First-principles data

Co2IrTi (P4/mmm) by LDA → average volume per atom 11.8 Å^3/atom
barium gallate (BaGa2O4) (P21) by PBEsol → average volume per atom 15.6 Å^3/atom
BaRu2GeAs (I4mm) by HSE06 → average volume per atom 20.8 Å^3/atom
TiTaC2 (Pmmn) by PBEsol → average volume per atom 10.5 Å^3/atom
Sn3Si6C (Imm2), pressurized to 1 GPa by PBEsol → average volume per atom 21.3 Å^3/atom
B3Al2P4As (R3m) by PET-MAD-S 1.6 (machine-learned potential) → average volume per atom 15.3 Å^3/atom
laitakarite (Bi4Se3) (R-3m), uniaxial [1-100] strain of -1.5% by r²SCAN+D3(BJ) → average volume per atom 30.6 Å^3/atom; vs lab value: unstrained Bi4Se3 (R-3m): volume = 30.08 Å³/atom (diffraction)
GaAlPSb (Cc) by HSE06 → average volume per atom 24.4 Å^3/atom
AgAuMg2 (Fm-3m), initial space group: Fm-3m by PBEsol → average volume per atom 17.4 Å^3/atom
cubic lead titanate by vdW-DF3-opt1 → average volume per atom 12.1 Å^3/atom; vs lab value: PbTiO3 (P4mm): volume = 12.67 Å³/atom (158 K, diffraction)
Al3Cu3Ir2NiHf3 (Imm2) by MACE-MPA-0 (machine-learned potential) → average volume per atom 15.1 Å^3/atom
In2GaAlSbAs2P (Cm) by PBEsol → average volume per atom 26.1 Å^3/atom
PtCs2F4Cl2 (I4/mmm) by LDA → average volume per atom 20.0 Å^3/atom
Zn2CdSe3 (Imm2), pressurized to 4 GPa by PBEsol → average volume per atom 22.8 Å^3/atom
Sn3O4 (P21/c) by LDA → average volume per atom 15.6 Å^3/atom
Ir2ZrCa (P4/mmm), biaxially strained by -4.5% in the (001) plane by SOGGA → average volume per atom 17.4 Å^3/atom